Calculated properties

rock-salt radium sulfide / HSE06 hybrid DFT / theoretical least direct gap 3.34 eV
Mg4B6O13 in I-43m / HSE06 hybrid DFT / theoretical least direct gap 6.97 eV
Be4GeO6 in P3 / HSE06 hybrid DFT / theoretical least direct gap 6.86 eV / theoretical band gap with spin-orbit coupling 6.53 eV / density 3.62 g/cm³ / energy above competing phases 104 meV/atom
CaAlO4B in C2/c / HSE06 hybrid DFT / theoretical least direct gap 6.52 eV
PtLi2C2 in P-3m1 / HSE06 hybrid DFT / theoretical least direct gap 0.69 eV / density 5.77 g/cm³
Y2W3O12 in C2/c / r2SCAN0 / theoretical least direct gap 7.18 eV / density 5.18 g/cm³ / energy above competing phases 35 meV/atom [experiment: Y2W3O12 (Pbcn): density = 4.4 g/cm³]
MgGeN2 (magnesium germanium nitride) in Pca21 / HSE06 hybrid DFT / theoretical least direct gap 4.09 eV / theoretical band gap with spin-orbit coupling 4.09 eV [experiment: MgGeN2 (Pna21): band gap = 4.28 eV (film, optical transmittance)]
ScY2TlK2S6 in C2/m / B3LYP / theoretical least direct gap 3.85 eV / density 3.70 g/cm³ / energy above competing phases 8 meV/atom
Ca4Li2SbAsO2 in P4/mmm / HSE06 hybrid DFT / theoretical least direct gap 1.10 eV
α-rhombohedral boron / HSE06 hybrid DFT / theoretical least direct gap 2.45 eV / density 2.51 g/cm³ / energy above competing phases 0 meV/atom [experiment: B (amorphous): smallest direct gap = 1.38 eV (film, from spectral dependence of imaginary permittivity, optical constants); B (β-rhombohedral, R-3m): density = 2.34 g/cm³ (grown with N2, under 0.2 wt% N)]
FeMo3S4 in P-1 / HSE06 hybrid DFT / theoretical least direct gap 1.29 eV
In5ScS9 in P63cm / r2SCAN+rVV10 / theoretical least direct gap 1.40 eV
Cd4MgBaP4 in P-3m1 / HSE06 hybrid DFT / theoretical least direct gap 1.23 eV / theoretical band gap with spin-orbit coupling 1.11 eV
BeAlSiO3N in P63/m / HSE06 hybrid DFT / theoretical least direct gap 6.61 eV
PtO2 (platinum(IV) oxide) in Cmce / HSE06 hybrid DFT / theoretical least direct gap 3.42 eV
AlHg2CuS4 in I-4 / HSE06 hybrid DFT / theoretical least direct gap 1.34 eV
InAu3O6 in C2/m / HSE06 hybrid DFT / theoretical least direct gap 2.69 eV
GaScYSbO7 in Ima2 / HSE06 hybrid DFT / theoretical least direct gap 4.57 eV
KCdP3 in P212121 / HSE06 hybrid DFT / theoretical least direct gap 1.83 eV
CdMgBaAs2 in P4/nmm / HSE06+D3 / theoretical least direct gap 1.03 eV / theoretical band gap with spin-orbit coupling 0.89 eV / density 5.75 g/cm³ / energy above competing phases 35 meV/atom
PdSi2O5 in Pnma / HSE06 hybrid DFT / theoretical least direct gap 3.16 eV / density 2.53 g/cm³
Cs2NaPd3IrTe6 in R-3m / HSE06 hybrid DFT / theoretical least direct gap 1.22 eV
PbF4 (lead tetrafluoride) in I4/mmm / HSE06 hybrid DFT / theoretical least direct gap 4.03 eV / theoretical band gap with spin-orbit coupling 3.68 eV
Ag2B4O7 in I41cd / HSE06 hybrid DFT / theoretical least direct gap 4.27 eV / density 4.37 g/cm³ / energy above competing phases 23 meV/atom
SiS2 in I-42d / HSE06 hybrid DFT / theoretical least direct gap 4.01 eV / density 1.14 g/cm³ / energy above competing phases 20 meV/atom [experiment: SiS2 (Ibam): density = 2020 kg/m³ (298 K)]
tetragonal scheelite bismuth orthovanadate / HSE06 hybrid DFT / theoretical least direct gap 3.35 eV
OF7P in Amm2 / HSE06 hybrid DFT / theoretical least direct gap 6.26 eV
Ba3SrGa3Al3O12Te in R3 / HSE06 hybrid DFT / theoretical least direct gap 3.29 eV / theoretical band gap with spin-orbit coupling 3.09 eV
Li13I17 in C2 / HSE06 hybrid DFT / theoretical least direct gap 2.33 eV
Ge4Se3S in R3m / HSE06 hybrid DFT / theoretical least direct gap 0.52 eV
UBiCsO6 in Imma / HSE06 hybrid DFT / theoretical least direct gap 2.37 eV / density 6.77 g/cm³ / energy above competing phases 55 meV/atom
Rb2BrCl5 in P21/m / HSE06 hybrid DFT / theoretical least direct gap 3.80 eV / theoretical band gap with spin-orbit coupling 3.75 eV